r2SCAN meta-GGA predicts that Ca3Zn2Ga4 [C2/m] has an E_f of -0.51 eV atom⁻¹.
r2SCAN meta-GGA predicts that tetragonal LiNaTeF6 [P4_2nm] has an E_f of -2.56 eV atom⁻¹.
r2SCAN meta-GGA gives cubic ZnCo4Sc [F-43m] an E_f of -0.16 eV atom⁻¹.
r2SCAN+rVV10 predicts that rhombohedral SnCe3Cs3Se8 [R-3m] has an E_f of -1.67 eV atom⁻¹.
r2SCAN+rVV10 gives orthorhombic Tl2RbF3 [Pmc2_1] an E_f of -2.19 eV atom⁻¹.
r2SCAN meta-GGA predicts that tetragonal Ru4MnZr3 [P4/mmm] has an E_f of -0.54 eV atom⁻¹.
r2SCAN meta-GGA predicts that CaMgCu [P-62m] has an E_f of -0.09 eV atom⁻¹.
r2SCAN meta-GGA predicts that tetragonal AgLa2 [P4/mmm] has an E_f of -0.17 eV atom⁻¹.
r2SCAN meta-GGA gives tetragonal BiTb2O2 [I4/mmm] an E_f of -2.97 eV atom⁻¹.
r2SCAN meta-GGA predicts that hexagonal scandium monosulfide [P6_3/mmc] has an E_f of -2.06 eV atom⁻¹. Experimentally, ScS (Fm-3m) has a formation enthalpy of -413 kJ/mol (powder, 298 K, mass-loss Knudsen effusion).
r2SCAN meta-GGA gives monoclinic PdNi4N [C2/c] an E_f of 0.05 eV atom⁻¹.
r2SCAN+rVV10 gives monoclinic K2NaZn2H5C4O14 [P2_1/c] an E_f of -1.59 eV atom⁻¹.